Simulation summary

Within HSE06@PBE, Ga2AlSbAs2 (Cm) (+2% biaxial strain in the (001) plane) is found to have a theoretical band gap of 1.08 eV.
Sr2CrN3 (P-1) was studied in r²SCAN, where its longest distance from N to its first shell of neighbours equals 1.881 Å.
ordered Sn0.5Ge0.5Se0.25S0.25Te0.5 (Pm, #6) (+1.5% biaxial strain in the (001) plane) was studied in r²SCAN+rVV10, where its theoretical band gap equals 0.42 eV.
TaW3Si8 (C2/m, #12) was studied in PBE, where its formation energy equals -0.35 eV/atom.
A 2D sheet of niobium diselenide was studied in PBEsol, where its work function equals 5.56 eV.
Within PBEsol, V3B4 (Immm, #71) (-0.8% biaxial strain in the (001) plane) is found to have a density of states within about 0.2 eV of the Fermi level of 0.400 states/eV per atom, an energy relative to the unstrained cell of 2.473 meV/atom and a mean in-plane stress, positive in tension of -5.688 GPa.
ordered In0.5Ga0.5Te0.5Se0.5 (P2/m, #10) was studied in PBE, where its theoretical band gap equals 0.00 eV.
face-centered cubic copper was studied in vdW-DF, where its bulk modulus equals 126 GPa. Experimentally, it has a bulk modulus of 137 GPa.
Within r²SCAN, Sr3ZrTi2O9 (Cmmm) (-1.5% biaxial strain in the (001) plane) (remark: doubtful) is found to have a hole mass (harmonic mean over directions) of 1.265 m_e.
Within SevenNet-l3i5 (machine-learned potential), copper gallium oxide (P3m1, #156) is found to have a volume of 12.3 Å³/atom. In the lab, CuGaO2 (R-3m) shows a volume of 11.32 Å³/atom (diffraction).
Within PBE, CrB-type CaSi (Cmcm) (-3% uniaxial strain along [010], other dimensions held) is found to have a mean distance to the nearest neighbour of 2.739 Å, a shortest distance from Ca to its first shell of neighbours of 3.038 Å and a longest distance from Ca to its first shell of neighbours of 3.902 Å.
Tl3ClBr2 (P-6m2, #187) was studied in PBE, where its formation energy equals -0.97 eV/atom.
SnHfO4 (Cmmm, #65) (on the lattice of SnGeO4) was studied in PBEsol, where its lowest optical phonon at the zone centre (negative if imaginary) equals -161.2 cm⁻¹.
Within PBE, PbCO4 (I4_1md, #109) is found to have a volume of 16.3 Å³/atom.
PbZrO3 (Amm2) (-0.75% uniaxial strain along [010]) was studied in PET-OMat-S (machine-learned potential), where its energy relative to the unstrained cell equals 0.424 meV/atom and its uniaxial stress, positive in tension equals -1.240 GPa.
B2 cobalt aluminide was studied in LDA (remark: without LO-TO splitting), where its highest zone-center phonon equals 348 cm-1.